Ba3Zr2S7 in I4/mmm by r2SCAN+rVV10 -> rigidity modulus 35 GPa, Young's modulus 88 GPa [expt.: Ba3Zr2S7 (P42/mnm): Young's modulus 69 GPa (nanoindentation of a single crystal)]
calcium hafnium nitride (CaHfN$_2$) in R$\bar{3}$m by r2SCAN, Reuss's bound at 300 K -> B$_R$ (300 K, r2SCAN) 173.9 GPa
AgCuCdSiTe4 in I-4 by HSE -> theoretical E$_g$ (direct) 1.16 eV, density 5.71 g/cm³, signed distance to the hull of all other phases (positive above) 2 meV per atom
bismuth gallium sulfide (BiGa$_2$S$_4$) in P4/nnc, temperature: 600, bands: hse06, doping: 19 by Boltzmann transport at a constant relaxation time (r2SCAN's bands fitted to HSE06's, with spin-orbit coupling) -> Seebeck coefficient at 600 K and an electron concentration of 10¹⁹ cm⁻³ in the constant relaxation time approximation -497 uV/K, conductivity mass of electrons (n = 10¹⁹ cm⁻³, T = 600 K) 4.87 m₀, N$_v$*K* (n-type, 10¹⁹ cm⁻³, 600 K) 0.3, doping-optimized n-type power factor at 600 K for a 10 fs scattering time 6.4 μW/(cm K²), maximum n-type power factor along the best axis at 600 K (τ = 10 fs) 7.4 μW/(cm K²), thermoelectric power factor (PF) anisotropy ratio, best/worst axis, with electron doping optimized for the best axis (T = 600 K) 1.2
NdGaO3 in P63cm by PBE0 (remark: 4f levels left out) -> PBE0 band gap 5.03 eV [expt.: NdGaO3 (Pnma): band gap 3.8 eV (single crystal)]
Na4PbO4 in P-1 by r²SCAN -> cell volume per atom 15.4 Å^3/atom
potassium hafnium fluoride (K$_2$HfF$_6$) in C2/c by r2SCAN0 (remark: without LO-TO splitting) -> highest phonon wavenumber at q = 0 (without LO–TO splitting) 563 cm⁻¹
ordered Mg$_{0.8}$Zn$_{0.2}$O in I4/m by HSE -> theoretical E$_{gap}$ 5.09 eV
LiV(HPO4)(PO4) in Pc by Boltzmann equation in r2SCAN+U (remark: without scattering by spins) -> lattice thermal conductivity along the least conductive direction at room temperature (BTE, r2SCAN+U) 3.62 W/mK, isotropically averaged lattice contribution to the thermal conductivity at room temperature (DFT+U, r2SCAN functional) 4.29 W/mK
tetragonal BiOCl in P4/nmm by Boltzmann equation in r2SCAN+rVV10 -> ratio of coherence conductivity κ$_c$ to total lattice thermal conductivity κ$_L$ at room temperature (BTE with the r2SCAN functional) 3.51 %, lattice thermal conductivity anisotropy ratio κ$_{max}$/κ$_{min}$ at room temperature (BTE, r2SCAN) 3.75, lowest principal lattice thermal conductivity at room temperature from the phonon Boltzmann equation with r2SCAN force constants 1.41 W/mK, mean phonon Γ/ω at room temperature (r2SCAN BTE) 2.96 %, average lattice thermal conductivity at room temperature (r2SCAN+rVV10) 4.01 W/mK [expt.: thermal conductivity 1.2 W/(m K) (polycrystal, in the basal plane, 295 K)]
B2 CaO by r2SCAN+rVV10 -> cell volume per atom 12.1 Å^3/atom [expt.: CaO (Fm-3m): volume 13.92 Å³/atom (300 K, diffraction)]
potassium nickel oxide (K$_2$NiO$_2$) in I4/mmm, temperature: 300, grain: 1 by r2SCAN+U (remark: without scattering by spins) -> largest principal value of the r2SCAN+U BTE lattice thermal conductivity tensor at room temperature 4.79 W/mK, r2SCAN+U BTE mean phonon thermal conductivity at room temperature neglecting phonon-isotope scattering 3.82 W/mK, lattice thermal conductivity along the a axis at room temperature from the Boltzmann transport equation with r2SCAN+U 3.27 W/mK, lattice thermal conductivity along the b axis at room temperature (BTE, r2SCAN+U) 3.27 W/mK, c-axis lattice thermal conductivity at room temperature from the Boltzmann transport equation with r2SCAN+U 4.79 W/mK